Mn₃CuAl₄ (P4/mmm), substitutional Zn impurity at the Mn site (Zn_Mn) (site 2 of 2), 1 in 12 by DFT-PBEsol → lattice constant a 2.756 Å, lattice constant c 13.52 Å, mean distance from the doped site to its 12 nearest neighbours 2.670 Å, change in volume per atom 0.640 %
alpha-MoO₃ by DFT-HSE06 → calculated widest gap near the Fermi level 3.290 eV, calculated gap between filled and empty levels 3.290 eV [experiment: band gap 2.8 eV (powder, diffuse reflectance)]
YCuIn (P31m), Fe substituting for Cu (next to 3 In and 6 Y), 1 in 9 by MACE-MPA-0 (machine-learned potential) → substitution energy 1.04 eV
RhPt8Pd2 (C2/m), (001) surface, 5.9 Å film by DFT-r2SCAN → surface energy 1.95 J/m2
MgLa₂Ga₂ (P4/mbm), substitutional Zn impurity at the Ga site (Zn_Ga), 1 in 12 by DFT-r2SCAN → density of states within about 0.4 eV of the Fermi level 1.003 states/eV per atom
Li₄Ge₂S₃O₃ (P1) by PBEsol0 → calculated band gap 1.87 eV
Al₂AsSb (11-20) surface (P3m1), 6.3 Å film by DFT-r2SCAN → electron affinity 4.41 eV
C49 ZrSi₂ by optB86b-vdW → calculated band gap 0.00 eV [experiment: band gap 0 eV (metallic, no gap)]
Sn₂Pt₂SSe₇ (P1), neutral S antisite on the Sn site (S_Sn), 36-atom cell, from the pure elements by PET-OMAD-S (machine-learned potential) (remark: doubtful: it includes the strain energy of another functional's geometry) → formation energy 2.14 eV
SmPdP (11-20) surface (P6₃/mmc), 4.1 Å film by MACE-MPA-0 (machine-learned potential) → surface energy 1.27 J/m2
Si11C (P-4m2), neutral C vacancy, 48-atom cell, Si-rich by DFT (LDA) (remark: doubtful: it includes the strain energy of another functional's geometry) → formation energy 2.06 eV
Ni2SnS4 (Fd-3m) by PBEsol+DMFT → calculated band gap 0.00 eV
Ti₂Ge (101) surface (I4/mcm), 15.6 Å film by WC (remark: doubtful: it includes the strain energy of another functional's geometry) → surface energy 2.03 J/m2
PtZn7 (Fm-3m), Pd substituting for Pt, 25% Pd by HISS → density of states within about 0.4 eV of the Fermi level 0.182 states/eV per atom
Ta₂W₃ (10-11) surface (R-3m), 15.0 Å film by vdW-DF-cx (remark: doubtful: it includes the strain energy of another functional's geometry) → surface energy 4.06 J/m2
NbMo3Al2C2 (P3m1), Ge substituting for Al (next to 6 Al, 3 Mo and 3 Nb), 1 in 8 by r²SCAN-L (remark: doubtful: it includes the strain energy of another functional's geometry) → substitution energy 0.63 eV